DFT results

formula & symmetry & system & functional & remark & result & lab value \\
\hline
UFe4Al8 & I4/mmm, no. 139 & - & r²SCAN & - & U c-axis RMS displacement at 298 K 0.065 Å; r.m.s. amplitude of thermal vibration of U transverse to the c-axis at T = 298 K 0.065 Å; Fe c-axis RMS displacement at 298 K 0.063 Å; r.m.s. amplitude of thermal vibration of Fe transverse to the c-axis at T = 298 K 0.066 Å; Al c-axis RMS displacement at 298 K 0.077 Å; r.m.s. amplitude of thermal vibration of Al transverse to the c-axis at T = 298 K 0.073 Å & - \\
ZnTe & F-43m & - & r2SCAN+rVV10 & - & pressure coefficient of the highest-frequency mode 5.9 cm-1/GPa; Grüneisen parameter of the highest-frequency mode 1.72; minimum Grüneisen coefficient of vibrational modes with wavenumbers of at least 50 cm-1 1.72; bulk modulus 52 GPa & bulk modulus = 51 GPa \\
ordered Mg$_{0.75}$Cd$_{0.25}$S & P$\bar{4}$3m & electrons & HSE06 + SOC & - & Seebeck coefficient at 900 K and a carrier concentration of 1e+18 cm⁻³ -461 uV/K; Seebeck coefficient at 900 K and a carrier concentration of 1e+19 cm⁻³ -267 uV/K; Seebeck coefficient at 900 K and a carrier concentration of 1e+20 cm⁻³ -104 uV/K & - \\
Sr$_{6}$N$_{2}$Te$_{3}$ & R$\bar{3}$c & - & r2SCAN and r2SCAN+rVV10 & - & largest ω$_{LO}$ among the polar modes 463 cm^-1 & - \\
Ge5Te4Se & C2/m & - & r2SCAN + SOC & The undoped crystal's own electrons and holes change the coefficient by 10 μV/K or more up to 10¹⁸ per cm³ at 300 K, up to 10¹⁹ at 600 K and up to 10²⁰ at 900 K, and the second set's often at heavier doping and lower temperature too. Those values hang on the gap, and on giving electrons and holes the same relaxation time. r2SCAN usually makes a gap too narrow. HSE06 gives these bands a gap of 0.28 eV & intrinsic conductivity per unit relaxation time (σ/τ) at T = 300 K 0.72 ×10¹⁸ per Ω m s; intrinsic conductivity per unit relaxation time (σ/τ) at T = 600 K 4.4 ×10¹⁸ per Ω m s; intrinsic conductivity per unit relaxation time (σ/τ) at T = 900 K 12 ×10¹⁸ per Ω m s & - \\
Zr$_{2}$Pt$_{2}$AlSb & I$\bar{4}$2d & - & r²SCAN & - & largest ω$_{LO}$ among the polar modes 301 cm^-1 & - \\
Ag$_{2}$BeSiTe$_{4}$ & I$\bar{4}$ & electrons & HSE06 + SOC & - & Seebeck coefficient at 300 K and a carrier concentration of 1e+18 cm⁻³ -423 uV/K; Seebeck coefficient at 300 K and a carrier concentration of 1e+19 cm⁻³ -231 uV/K; Seebeck coefficient at 300 K and a carrier concentration of 1e+20 cm⁻³ -83 uV/K; Seebeck coefficient at 300 K and a carrier concentration of 1e+21 cm⁻³ -37 uV/K & - \\
MgZnRhO$_{4}$ & Imma & - & r²SCAN & has imaginary modes & lowest phonon frequency ω$_{min}$ (imaginary shown as negative) -312 cm^-1 & - \\
BiRhSe & P2$_{1}$3 & - & r²SCAN & - & largest component of the Pockels tensor 1.71 pm/V; maximum n³r 241 pm/V; highest n³r normalized by the relative permittivity in the field direction 6.88 pm/V; refraction index 5.202 & - \\
NbFeP & Pnma & - & r2SCAN + SOC & The undoped crystal's own electrons and holes change the coefficient by 10 μV/K or more up to 10²¹ per cm³ at 300 K, up to 10²¹ at 600 K and up to 10²¹ at 900 K, and the second set's often at heavier doping and lower temperature too. Those values, of which some even have their sign reversed, hang on the overlap, and on giving electrons and holes the same relaxation time. r2SCAN can close a real gap & Seebeck coefficient α at 300 K without doping -4 uV/K; Seebeck coefficient α at 600 K without doping -3 uV/K; Seebeck coefficient α at 900 K without doping 1 uV/K & - \\
HfFeGe & P$\bar{6}$2m & - & r²SCAN & - & phonon cut-off frequency ν$_{max}$ 298 cm^-1; average phonon wavenumber 176 cm^-1; Debye temperature θ$_{D}$ from the average phonon frequency 337 K; largest phonon DOS gap 0 cm^-1; vibrational zero-point energy 32.7 meV/atom; heat capacity per unit mass at constant volume and 298 K 0.228 kJ/(kg K) & - \\
Ta$_{3}$Al$_{2}$C & P4$_{1}$32 & - & r²SCAN & - & phonon cut-off frequency ν$_{max}$ 712 cm^-1; average phonon wavenumber 275 cm^-1; Debye temperature θ$_{D}$ from the average phonon frequency 527 K; largest phonon DOS gap 183 cm^-1; vibrational zero-point energy 51.1 meV/atom; heat capacity per unit mass at constant volume and 298 K 0.207 kJ/(kg K) & - \\